DFT results

HfCr4Ga3 (P4/mmm) by r²SCAN → density of states within about 0.2 eV of the Fermi energy 0.481 states/eV per atom, spin polarization P close to the Fermi level -38.86 %, Hill-averaged shear modulus GH 69.05 GPa, Hill-averaged Young's modulus 169.1 GPa, C11 150.5 GPa, C12 78.54 GPa
Ag2CuInS4 (Ama2) by r²SCAN → volume per atom 21.9 Å³ per atom
ZnGa2GeO6 (R3) by sX-LDA → volume per atom 9.3 Å³ per atom
MnPt2Ni8 (C2/m) by SevenNet-0 (machine-learned potential) → volume per atom 11.9 Å³ per atom
K2CdGe (Cmcm), 1 GPa by HSE → calculated energy gap 0.37 eV
Zr4NbCN4 (R3m), +1.2% biaxial strain in the (0001) plane by r²SCAN → volume per atom 12.2 Å³ per atom
Zn3P2O8 (P-1), ε_[010] = -1.5%, uniaxial by N12 → hole conductivity effective mass (directional harmonic mean) 2.105 mₑ
chalcopyrite AgInSe2 (I-42d), ε_[001] = +1.6%, uniaxial by r²SCAN → calculated energy gap 0.38 eV; vs expt.: unstrained AgInSe2 (I-42d): band gap = 1.18 eV
NiNbGe2 (P4/nmm), spins antiparallel between neighbouring (001) planes by GGA-PBEsol → lattice constant a 3.653 Å, lattice constant c 8.728 Å, density ρ 8.463 g/cm^3, nearest-neighbor distance averaged over all atoms 2.507 Å
Mn5Rh (P4/mmm) by GGA-PBEsol → volume per atom 11.6 Å³ per atom
NaAlS2 (R-3m) by PBEsol+U → lowest optical phonon frequency at Γ (imaginary shown as negative) -103.5 cm⁻¹
Rb3MnO4 (I-42m), 2 GPa by r²SCAN → net magnetization 0.25 μB/atom
MgMnO2 (P2_1/m), [100]–[010] shear strain: +1.5% by GGA-PBEsol → net magnetization 0.00 μB/atom
AgH2OCl (Pmma), under biaxial strain of -1% in the (001) plane by r²SCAN → longest Cl–neighbour distance in the first coordination sphere 2.234 Å, strain along the (001) plane normal 1.347 %
PbS (Amm2), (001) plane strained biaxially by +1.5%, remaining dimensions unchanged by sX-LDA → calculated energy gap 0.49 eV; vs expt.: unstrained PbS (Fm-3m): band gap = 0.41 eV (powder, diffuse reflectance)
Ba3SrZn3Br14 (P31m) by GGA-PBEsol (remark: doubtful) → hole conductivity effective mass (directional harmonic mean) 1.189 mₑ
Sr4NbSb3O14 (Cm), under biaxial strain of -1% in the (001) plane by SevenNet-l3i5 (machine-learned potential) → volume per atom 14.4 Å³ per atom
SrCaP4O8 (Cm) by LDA → conduction-band effective mass 0.91 mₑ
hexagonal Al4SiC4, 1.5 GPa by r2SCAN-L → conduction-band effective mass 0.34 mₑ
ordered In0.25Ga0.75Ni (R-3m), ε_[11-20] = +4.5%, uniaxial by MS1 → calculated energy gap 0.00 eV
HfTa3Nb3C7 (R3m) by SevenNet-0 (machine-learned potential) → Hill-averaged shear modulus GH 134.1 GPa, Hill-averaged Young's modulus 349.5 GPa, C11 461.3 GPa, C12 190.4 GPa, C13 231.8 GPa, C33 426.3 GPa
RuIn2 (P4/mmm) by r²SCAN → elastic Debye temperature θD 317.0 K
UBi2O6 (P-3m1), under biaxial strain of +1.5% in the (0001) plane by GGA-PBEsol → lowest optical phonon frequency at Γ (imaginary shown as negative) 64.65 cm⁻¹, direction-averaged optical dielectric constant 7.809, static refractive index n(0) averaged over directions 2.795, Δn (ne − no) -0.052
Sc6FeZn5 (Immm) by r²SCAN → density of states within about 0.4 eV of the Fermi energy 0.618 states/eV per atom